DFT results

- Ca2WMoO8 (space group C2), -1% biaxial strain in the (010) plane: PBE (remark: doubtful) directionally averaged hole effective mass (harmonic mean) 3.711 m_0
- TaVN2 (space group P-6), +0.75% uniaxial strain along [1-100]: PBE density of states within about 0.4 eV of the Fermi energy 0.247 states/eV per atom, E_strained − E_unstrained 0.713 meV/atom, uniaxial stress σ (positive in tension) 2.898 GPa
- CrOCl, sheet: PBEsol ΔEf -1.6 eV atom⁻¹
- ZnSe (space group P63/mmc): PBE+D4 ΔEf -0.4 eV atom⁻¹ [observed: ZnSe (F-43m): formation enthalpy -163 kJ/mol (298 K)]
- SnSSe (space group P63mc), +0.8% biaxial strain in the (0001) plane: PBE+D3(BJ) computed Eg 0.5 eV [observed: SnSSe (alloy, P-3m1): band gap 1.59 eV (nanostructure, diffuse reflectance)]
- ordered In0.5GaAl0.5O3 (space group R3): mBJ CBM effective mass 0.33 m_0
- AlBN2 (space group P-4m2), +2% biaxial strain in the (110) plane: MACE-MPA-0 (machine-learned potential) E_strained − E_unstrained 6.215 meV/atom, direction-averaged in-plane stress σip (positive for tension) 6.001 GPa
- ZrN (space group P63/mmc): WC cell volume per atom 12 Å³ per atom [observed: ZrN (Fm-3m): volume 11.99 Å³/atom (diffraction)]